Computed values

DFT (PBE) predicts that a neutral oxygen interstitial (O_i) in AlInO3 (space group R3c, #161) (40-atom supercell, elemental reference states) has a formation energy of 2.7 eV.
r2SCAN+rVV10 gives a substitutional copper impurity (Cu_Ag) in Ag (1/27 substitution) (remark: doubtful) a density of states within about 0.4 eV of the Fermi level of 0.269 states/eV per atom.
PBE+D3(BJ) gives a neutral silicon vacancy (Vac_Si) in β-tin Si (space group I41/amd, #141) (32-atom supercell, elemental reference states) (remark: doubtful: it includes the strain energy of another functional's geometry) a formation energy of 1.4 eV. Experiment gives Si (Fd-3m) a vacancy formation energy of 3.6 eV (EPR).
RPBE gives neutral antisite aluminum on the phosphorus sublattice (Al_P) (next to 4 Ga) in ordered Ga0.8Al0.2P (space group Imm2, #44) (supercell of 30 atoms) a calculated widest gap near the Fermi level of 0.960 eV and a calculated gap between filled and empty levels of 0.000 eV.
r2SCAN+rVV10 gives AlN a calculated band gap of 4.8 eV. As measured, AlN (P63mc) has a band gap of 6.2 eV (wurtzite, 298 K).
HSE06@PBE gives a nanosheet of alpha-GeSe (space group Pnma, #62) (number of layers: 2) an electron affinity of 3.3 eV. Experiment gives GeSe (Pnma) an electron affinity of 4.27 eV (ionisation energy less the band gap).
PET-OMat-S (machine-learned potential) gives arsenic at the silicon position (As_Si) (site 3 of 5) in ordered WGe0.25Si1.75 (space group Amm2, #38) (1/14 substitution) a substitution energy of 1.1 eV.
DFT (PBE) predicts that C2HfNb (space group Pmmm, #47) (+0.8% biaxial strain in the (100) plane ({110} of the parent cubic lattice)) has a lattice constant a of 3.212 Å, a lattice constant b of 3.253 Å and a lattice constant c of 4.589 Å.